Computed values

According to PBEsol, a sheet of Pt3S2Te2Se2 (+1% biaxial strain in its plane) has an IP of 5.26 eV. At the r2SCAN level, SSn (space group Cmcm) (lattice fixed to that of ZnS) shows a density of electronic states g(E) within roughly 0.2 eV on either side of the Fermi level of 0.375 states/eV per atom and an average vF of 5.556 10⁵ m/s. According to r²SCAN+D3(BJ), MgZnO2 (space group R-3m) (remark: doubtful: it includes the strain energy of another functional's geometry) has a formation enthalpy of -2.35 eV atom⁻¹. At the PBEsol+SOC level, Co2P2Ti (space group I4/mmm) shows a density of electronic states g(E) within roughly 0.2 eV on either side of the Fermi level of 0.707 states/eV per atom, a maximum atom-resolved spin moment of 0.365 Bohr magnetons and a maximum absolute local orbital moment of 0.011 Bohr magnetons. According to PBEsol, Sc4Ag2CuAl (space group R-3m) has a lowest zone-center optical phonon frequency (negative if imaginary) of 62.52 1/cm. At the r2SCAN level, CoIn2 (space group Fddd) (+1.5% uniaxial strain along [001]) shows a cell volume per atom of 18.2 Å³ per atom. Measurements on unstrained CoIn2 (Fddd) find a volume of 18.46 Å³/atom (diffraction). At the WC level, Fe2NiPb (space group P4/mmm) shows a cell volume per atom of 14.2 Å³ per atom. According to HSE06, B2 RuTi (ε_[111] = +0.75%, uniaxial) has a calculated band gap of 0.00 eV. In the lab, unstrained RuTi (B2, Pm-3m) shows a band gap of 0 eV (a metal, no gap). According to r2SCAN, ordered PbCd2Se1.5Te1.5 (space group Cm) has an average electron effective mass of 0.39 m0. At the HSE06 level, Al4CoNi2W (space group P4/mmm) shows a density of electronic states g(E) within roughly 0.2 eV on either side of the Fermi level of 0.201 states/eV per atom, a DOS spin polarization near EF of 25.07 % and a maximum atom-resolved spin moment of 1.737 Bohr magnetons. At the vdW-DF-C09 level, AsSe (space group C2/c) (under 4.5 GPa pressure) shows a cell volume per atom of 22.7 Å³ per atom. Measurements on AsSe (P21/c) at ambient pressure find a volume of 26.63 Å³/atom (diffraction). According to MACE-MPA-0 (machine-learned potential), Co3Pd2 (space group P4/mmm) has a lowest zone-center optical phonon frequency (negative if imaginary) of 58.68 1/cm. According to r2SCAN, Au3In (space group I4/mmm) has a cell volume per atom of 18.4 Å³ per atom. When Au3In (Pmmn) is measured, the volume is 17.98 Å³/atom (diffraction). At the DD-PBE0 level, β-TaNO (space group P21/c) (at 20 GPa) shows a calculated lowest direct bandgap of 3.066 eV. Experimentally, TaNO (P21/c) at ambient pressure has a smallest direct gap of 2.67 eV (powder, optical). At the MACE-MPA-0 (machine-learned potential) level, ZrPd5Zn (space group P4/mmm) shows a formation enthalpy of -0.57 eV atom⁻¹. According to optB88-vdW, ordered PdNiSi0.75Ge0.25 (space group I4mm) (remark: doubtful: it includes the strain energy of another functional's geometry) has a formation enthalpy of -0.53 eV atom⁻¹.